Simulation summary

Mn₅Ge₃ [P6₃/mcm]; r²SCAN; average volume per atom 14.0 Å³/atom
YZr₃N₄ [Cmmm]; r²SCAN; average volume per atom 12.6 Å³/atom
magnesite (MgCO3) [R-3c]; HSE06; average volume per atom 9.3 Å³/atom [expt.: volume = 9.30 Å³/atom (diffraction)]
Ta2Se3 [P21/m]; r²SCAN; average volume per atom 20.4 Å³/atom
La2SnO5 [Pnma]; HSE06; average volume per atom 16.3 Å³/atom
beta-magnesium molybdate [C2/m]; r2SCAN0; average volume per atom 13.1 Å³/atom [expt.: volume = 13.23 Å³/atom (293 K, diffraction)]
LuPtAl [P6̄2m]; r²SCAN; average volume per atom 18.8 Å³/atom
LaFeGe3 [I4mm]; r²SCAN; average volume per atom 19.2 Å³/atom [expt.: volume = 19.01 Å³/atom (295 K, diffraction)]
Hf₄ZrN₄ [I4/m]; r²SCAN; average volume per atom 13.0 Å³/atom
K2Ca2Si2O7 [C2/m]; r²SCAN; average volume per atom 14.6 Å³/atom
KSrNb₂O₆ [P4/mmm]; r2SCAN+rVV10; average volume per atom 12.9 Å³/atom
GaAlN2 [P3m1]; rev-vdW-DF2; average volume per atom 11.1 Å³/atom
Ba₆CeO₈ [Fm3̄m]; HSE06; average volume per atom 21.5 Å³/atom
SrSc₂ [I4/mmm]; r²SCAN; average volume per atom 32.9 Å³/atom
Rb₂TcCl₆ (rubidium hexachlorotechnetate(IV)) [Fm3̄m]; r2SCAN+rVV10; average volume per atom 26.7 Å³/atom
Li₂SiO₃ (lithium metasilicate) [Cmc2₁]; r2SCAN+rVV10; average volume per atom 9.7 Å³/atom [expt.: volume = 9.84 Å³/atom (diffraction)]